Calculated properties

VTaCN (P3m1, #156), (101̄0)-plane biaxial strain: +1.5%
functional: GGA-PBE
mean atomic volume: 10 Å3/atom

InFeO3 (Pm-3m)
functional: GGA-PBEsol
softest optical mode frequency at q = 0 (negative if unstable): -103.0 cm⁻¹

ZrNF (F4̄3m, #216)
functional: GGA-PBEsol
remark: doubtful
mean atomic volume: 11 Å3/atom

In₂CdPdLi₄ (R3m, #160)
functional: GGA-PBE
mean atomic volume: 18 Å3/atom

ordered CuIn₀.₅Ga₀.₅O₂ (P3̄m1, #164)
functional: DFT-LDA
formation energy: -1.4 eV per atom

ZrCoLu₂O₆ (Fm3̄m, #225)
functional: r2SCAN+rVV10
remark: doubtful
formation energy: -2.6 eV per atom

ordered Mg₀.₇₅Zn₀.₂₅O (Pmmm, #47), -1% [100] uniaxial strain
functional: HSE06@PBE
computed band gap: 5.0 eV

La₄Se₃S₂O₂ (Amm2, #38)
functional: AM05
me*: 0.40 m0

Ni₄Lu₃YSb₄ (P4̄3m, #215), 12 GPa
functional: r2SCAN+rVV10
mean atomic volume: 18 Å3/atom

Cd₃Ni₃Te₄ (Pm, #6)
functional: GGA-PBEsol
mean atomic volume: 22 Å3/atom

Al₂InYN₄ (C2/m, #12)
functional: r2SCAN meta-GGA
remark: doubtful
hole eff. mass (directional harmonic avg.): 1.002 m0

B2 FeCo
functional: GGA-PBE
remark: without LO-TO splitting
highest-frequency Γ mode without LO–TO splitting: 240 cm⁻¹

TaVO5 (Pmc21)
functional: r2SCAN meta-GGA
mean atomic volume: 15 Å3/atom
lab value: TaVO5 (Pnma): volume = 16.19 Å³/atom (diffraction)

RbMnTiF7 (Cmcm)
functional: PBE+U
largest local magnetic moment (spin contribution): 4.680 μB

Sc₂Ge₂Te₅ (P3̄m1, #164), (112̄0)-plane biaxial strain: -0.5%
functional: rev-vdW-DF2
E_strain: 0.408 meV atom⁻¹
avg. in-plane stress (+ = tension): -0.406 GPa

ordered Ga₀.₇₅Al₀.₂₅N (R3̄m, #166), +1.5% (0001) biaxial strain, out-of-plane dimension fixed
functional: GGA-PBE
computed band gap: 0.9 eV
lab value: Ga0.75Al0.25N (alloy, amorphous): optical gap = 4.1 eV (film, from transmission cutoff near 300 nm, UV-visible transmission)